Simulation summary

cooperite (PtS) (at p = 9 GPa) was studied in DFT-PBEsol (remark: without LO-TO splitting), where its highest Γ-point phonon frequency equals 510 cm⁻¹.

Within DFT-PBEsol, wurtzite InP (P6$_3$mc) (under biaxial strain of -0.8% in the (11$\bar{2}$0) plane) (remark: without LO-TO splitting) is found to have a highest Γ-point phonon frequency of 333 cm⁻¹. As measured, unstrained InP (zinc blende (B3), F-43m) has a highest zone-centre phonon of 306.9 cm⁻¹ (confocal micro-Raman).

Within rVV10, AgHSe (Aem2) (remark: without LO-TO splitting) is found to have a highest Γ-point phonon frequency of 2228 cm⁻¹.

Within PBEsol0+SOC, fergusonite LuNbO$_4$ ((001) biaxial strain, ε$_∥$ = +2%, ε$_⊥$ = 0) (remark: without LO-TO splitting) is found to have a highest Γ-point phonon frequency of 823 cm⁻¹.